1. PdPtSi (#12), (1 0 0) surface, film thickness 9.8 Å: optB88-vdW E_vac − EF 4.77 eV
2. SnSTe (#6), 2D sheet, 2L: PBE+D3(BJ) (remark: doubtful) E_vac − EF 5.55 eV
3. alpha-cristobalite GeO2 (#92), (0 0 1) surface, film thickness 9.1 Å: LDA E_vac − E_VBM 8.10 eV
4. Ni2CoSi6 (#164), (11-20) surface, film thickness 5.7 Å: MACE-MPA-0 (machine-learned potential) E_surf 1.34 J m⁻²
5. half-Heusler BiPtDy: PBEsol theoretical band gap Eg 0.00 eV
6. AlMgPO5 (#14): PBEsol lattice parameter a 7.121 Å, unit cell dimension b 10.37 Å, c 5.473 Å, D_calc 2.695 g/cm^3, mean nearest-neighbour distance 1.651 Å, conventional-cell β 98.45 deg [observed: a = 7.111, b = 10.362, c = 5.455 Å (single crystal, single-crystal diffraction, on the paper's own axes); AlMgPO5 (α, monoclinic): density 2.71 g/cm³ (calculated from X-ray cell)]
7. hcp Ru, (0001) surface, film thickness 4.2 Å: WC (remark: doubtful: it includes the strain energy of another functional's geometry) E_surf 2.94 J m⁻²
8. hexagonal TiB2, neutral nitrogen in an interstitial position (N_i), 24-atom supercell, Ti-rich conditions: r2SCAN formation energy E_f 4.79 eV
9. CdSnS3 (R3m), sheet, 3 layers: PBE+D3(BJ) cleaving energy 0.47 J m⁻²
10. LiNbO2 (P63/mmc), (11-20) surface, 7.2 Å film: LDA E_vac − E_VBM 3.29 eV
11. ordered Hf0.5Zr0.5O2 (#11), neutral vacant zirconium site (Va_Zr), supercell size: 24 atoms, reference: pure elements: PET-OMat-S+D3(BJ) (machine-learned potential) formation energy E_f 16.28 eV
12. Hf4CN3 (#166), oxygen atom occupying a nitrogen lattice site (O_N) (site 1 of 2), 1-in-12 replacement: r2SCAN lattice parameter a 3.214 Å, c 31.51 Å, average distance from the impurity site to the 6 nearest atoms 2.353 Å, ΔV/V (per-atom volumes) 0.157 %
13. rhombohedral Bi2Se3: PET-OMat-S+D3(BJ) (machine-learned potential) atomic volume 28.4 A^3/atom [observed: volume 28.38 Å³/atom (diffraction)]
14. AlSb, (110) thin film, ≈9-Å-thick layer: PBEsol E_vac − E_VBM 4.87 eV
15. ordered TiTa0.5Nb0.5Co6 (#139): PBE D(E) averaged from about 0.4 eV below to about 0.4 eV above EF 1.145 states/eV per atom
16. ordered Zr0.5Ti0.5O2 (#119), (1 0 0) surface, film thickness 3.9 Å: LDA+U E_vac − E_VBM 7.28 eV
17. NiCoFe2 (#123), (1 1 0) surface, film thickness 8.2 Å: LDA (remark: doubtful: it includes the strain energy of another functional's geometry) E_surf 2.69 J m⁻²
18. Sn2Si4C5Ge (#8), boron atom occupying a silicon lattice site (B_Si) (site 1 of 4), 1-in-12 replacement: r2SCAN D(E) averaged from about 0.4 eV below to about 0.4 eV above EF 0.020 states/eV per atom
19. ZnCuSe2 (#160), (11-20) surface, film thickness 3.9 Å: PBE theoretical band gap Eg 0.00 eV
20. Pt2GeSi (Pmc21), (010) surface, 12.0 Å film: MACE-MPA-0 (machine-learned potential) E_surf 1.54 J m⁻²
21. InBiSe2Te (#160), 2D sheet, 3L: optB88-vdW (remark: doubtful) electron affinity χ 5.09 eV
22. Zn4SnCdMg2O8 (#1): PBE+D3 atomic volume 13.5 A^3/atom
23. AgLiCl2 (#156), neutral vacant chlorine site (Va_Cl) (next to 3 Ag and 1 Li), supercell size: 36 atoms, reference: pure elements: MACE-MPA-0 (machine-learned potential) formation energy E_f 2.20 eV
24. MgZn4O5 (I4/mmm), (110) surface, 4.3 Å film: B3LYP E_vac − E_VBM 5.94 eV